Within DFT (PBEsol), tetragonal Ti10Mn8FeRu [I4/mmm, no. 139] is found to have an a of 4.178 Å, a lattice constant c of 29.54 Å, a D_calc of 6.923 g/cm³ and an average nearest-neighbor distance of 2.551 Å.
Within r2SCAN meta-GGA, orthorhombic BaSrMg2Ag2 [Fmm2, no. 42] is found to have an a of 6.576 Å, a lattice parameter b of 6.582 Å, a lattice constant c of 16.67 Å, a D_calc of 4.505 g/cm³ and an average nearest-neighbor distance of 3.084 Å.
tetragonal RbKBrI [P4/mmm, no. 123] (under biaxial strain of +0.8% in the (110) plane) was studied in DFT (PBEsol), where its a equals 4.907 Å, its lattice constant c equals 7.090 Å, its D_calc equals 3.223 g/cm³, its average nearest-neighbor distance equals 3.453 Å, its shortest center-to-vertex distance in the K coordination polyhedron equals 3.453 Å and its largest K–ligand distance in the first coordination shell equals 3.545 Å.
Within r2SCAN meta-GGA, Ge2SnTe4 [C2/m] (-2.4% biaxial strain in the (001) plane) is found to have an a of 15.57 Å, a lattice parameter b of 4.008 Å, a lattice constant c of 7.413 Å, a D_calc of 6.182 g/cm³, an average nearest-neighbor distance of 2.880 Å and a shortest center-to-vertex distance in the Te coordination polyhedron of 2.807 Å.
Within HSE06 hybrid DFT, cubic NaSrPbNbO6 [F-43m, no. 216] is found to have an a of 8.152 Å, a D_calc of 6.213 g/cm³ and an average nearest-neighbor distance of 2.160 Å.
BTe3O3F15 [P63/m] (+3% biaxial strain in the (0001) plane) was studied in HSE06+D3, where its a equals 9.441 Å, its lattice constant c equals 9.032 Å, its D_calc equals 3.461 g/cm³, its average nearest-neighbor distance equals 1.748 Å, its shortest center-to-vertex distance in the Te coordination polyhedron equals 1.831 Å and its largest Te–ligand distance in the first coordination shell equals 1.880 Å. As measured, unstrained BTe3O3F15 (P63/m) has a = 9.218, c = 9.207 Å (diffraction).
Within HSE06 hybrid DFT, orthorhombic K2CdSiTe4 [Fmm2, no. 42] (under biaxial strain of +0.75% in the (010) plane) is found to have an a of 12.32 Å, a lattice parameter b of 12.28 Å, a lattice constant c of 21.68 Å, a D_calc of 4.430 g/cm³, an average nearest-neighbor distance of 2.861 Å and a shortest center-to-vertex distance in the K coordination polyhedron of 3.561 Å.
triclinic Zn3CdHg2S6 [P1, no. 1] was studied in HSE06 hybrid DFT, where its a equals 6.542 Å, its lattice parameter b equals 6.928 Å, its lattice constant c equals 6.931 Å, its D_calc equals 5.505 g/cm³ and its average nearest-neighbor distance equals 2.400 Å.
monoclinic Pd3Ni7 [C2/m, no. 12] was studied in DFT (PBEsol), where its a equals 13.01 Å, its lattice parameter b equals 3.621 Å, its lattice constant c equals 5.100 Å, its D_calc equals 10.31 g/cm³, its average nearest-neighbor distance equals 2.508 Å and its β (conventional cell) equals 101.8 deg.
Within r2SCAN meta-GGA, tetragonal LiNbPt2 [P4/mmm, no. 123] (under biaxial strain of -1% in the (001) plane) is found to have an a of 2.849 Å, a lattice constant c of 7.074 Å, a D_calc of 14.17 g/cm³, an average nearest-neighbor distance of 2.631 Å, a shortest center-to-vertex distance in the Li coordination polyhedron of 2.579 Å and a largest Li–ligand distance in the first coordination shell of 2.849 Å.
B2 FeAl (under biaxial strain of +1.6% in the (111) plane) was studied in DFT (PBEsol), where its a equals 2.870 Å, its D_calc equals 5.822 g/cm³, its average nearest-neighbor distance equals 2.448 Å, its shortest center-to-vertex distance in the Al coordination polyhedron equals 2.448 Å, its largest Al–ligand distance in the first coordination shell equals 2.497 Å and its strain perpendicular to the (111) plane equals -0.651 %. When unstrained FeAl (CsCl type, Pm-3m) is measured, a = 2.9 Å. When unstrained FeAl (Pm-3m) is measured, the density is 5.56 g/cm³.
monoclinic HfZr2O [C2, no. 5] (pressure: 12 GPa) was studied in r2SCAN meta-GGA, where its a equals 5.466 Å, its lattice parameter b equals 9.539 Å, its lattice constant c equals 5.044 Å, its D_calc equals 9.522 g/cm³, its average nearest-neighbor distance equals 2.205 Å and its shortest center-to-vertex distance in the Zr coordination polyhedron equals 2.218 Å.
Within r2SCAN meta-GGA, hexagonal YNi4B [P6/mmm, no. 191] is found to have an a of 4.950 Å, a lattice constant c of 6.880 Å, a D_calc of 7.607 g/cm³, an average nearest-neighbor distance of 2.236 Å, a shortest center-to-vertex distance in the B coordination polyhedron of 2.023 Å and a largest B–ligand distance in the first coordination shell of 2.023 Å.
Cr2FeGaN [P4/mmm] (-1.2% biaxial strain in the (001) plane) was studied in DFT (PBEsol), where its a equals 3.718 Å, its lattice constant c equals 3.770 Å, its D_calc equals 7.761 g/cm³, its average nearest-neighbor distance equals 2.018 Å, its shortest center-to-vertex distance in the N coordination polyhedron equals 1.859 Å and its largest N–ligand distance in the first coordination shell equals 1.885 Å.
CuS2TaO7 [Cmcm] was studied in r2SCAN+D3(BJ) (remark: doubtful: two programs disagree under rev-vdW-DF2), where its a equals 11.06 Å.
Within rev-vdW-DF2, rhombohedral GeAs2Te4 [R-3m, no. 166] (+2% strain applied along the [11-20] axis) is found to have an a of 4.135 Å, a lattice constant c of 39.22 Å, a D_calc of 6.215 g/cm³, an average nearest-neighbor distance of 2.902 Å, a shortest center-to-vertex distance in the As coordination polyhedron of 2.855 Å and a largest As–ligand distance in the first coordination shell of 3.028 Å. In the lab, unstrained GeAs2Te4 (trigonal, R-3m) shows a = 4.083, c = 40.38 Å and a density of 6.26 g/cm³ (X-ray density).